[r²SCAN-L] RbSb [#19] (remark: doubtful: it includes the strain energy of another functional's geometry): formation energy = -0.56 eV per atom [experimental value: formation enthalpy = -100 kJ/mol (298.15 K, National Bureau of Standards selected value)]
[r²SCAN+D3(BJ)] BiSb23Te24 [#156]: lattice constant a = 8.603 Å, lattice constant c = 24.26 Å
[PET-OMAD-S (machine-learned potential)] MoS12Sr2W3 [#5]: formation energy = -0.86 eV per atom
[SCAN+rVV10] NbIrCu4 [F-43m], neutral Nb-on-Cu antisite, 24-atom cell, from the pure elements (remark: doubtful: it includes the strain energy of another functional's geometry): formation energy = 1.44 eV
[PBEsol] Mg2Sn2Sr [#67], aluminum substitutional on tin (Al_Sn) (4-fold site), sublattice concentration 1/12: lattice constant a = 6.682 Å, lattice constant b = 6.686 Å, lattice constant c = 12.16 Å, mean distance from the doped site to its 4 nearest neighbours = 2.821 Å, change in volume per atom = -0.702 %
[r2SCAN] VPt [P4/mmm]: density of states within about 0.2 eV of the Fermi level = 0.616 states/eV per atom, mean Fermi velocity = 4.973 10⁵ m/s
[SOGGA] FeCu3Sb4Te4 [Pm] (remark: not the ground state): volume = 27.2 Å³ per atom
[r2SCAN] (1 0 0)-oriented GaMnNiPd surface [#119], thickness t = 9.5 Å: work function = 4.35 eV